Simulation summary

Within DFT (PBEsol), D03 Fe3Ga is found to have a density of states within about 0.4 eV of the Fermi energy of 0.993 states/eV per atom, a spin polarization near the Fermi level of -24.18 % and a highest spin magnetic moment among all atomic sites of 2.408 μB. Experimentally, Fe3Ga (Fm-3m) has an ordered moment of 2.5 μB (for Fe).
Within DFT (PBEsol), V2MoAl (Ama2) is found to have a density of states within about 0.4 eV of the Fermi energy of 1.150 states/eV per atom.
A gold-on-tungsten substitution (Au_W) in inverse trirutile WV2O6 (1 in 4) was studied in DFT (PBEsol), where its density of states within about 0.4 eV of the Fermi energy equals 0.498 states/eV per atom, its spin polarization near the Fermi level equals 56.31 %, its net spin magnetization integrated over the cell equals 10.71 μB and its highest spin magnetic moment among all atomic sites equals 1.219 μB.
Within DFT (r2SCAN), a tin-on-niobium substitution (Sn_Nb) (next to 1 C and 5 N) in Ti5Nb3C2N6 (Pm) (1 in 6) is found to have a density of states within about 0.4 eV of the Fermi energy of 0.406 states/eV per atom.
Within HISS, TaMoSe4 (Pmma) is found to have a density of states within about 0.4 eV of the Fermi energy of 0.356 states/eV per atom.
A tantalum-on-scandium substitution (Ta_Sc) in LaSc2In3 (P4/mmm) (1 in 8) was studied in v2-sregTM, where its density of states within about 0.4 eV of the Fermi energy equals 0.837 states/eV per atom.
A neutral gallium vacancy (V_Ga) (4-fold site) in CaAg2Ga2 (P4/nmm) (30-atom cell) was studied in HISS, where its density of states within about 0.4 eV of the Fermi energy equals 0.380 states/eV per atom.
Within PBEsol+SOC, TaNb3Mn2Ru6 (I4mm) is found to have a density of states within about 0.4 eV of the Fermi energy of 0.746 states/eV per atom, a highest spin magnetic moment among all atomic sites of 3.529 μB, a largest magnitude of the atomic orbital moment μL of 0.024 μB and a formation energy referenced to the P4/mmm phases of Ta2MnRu3 and Nb2MnRu3 of -0.027 meV atom⁻¹.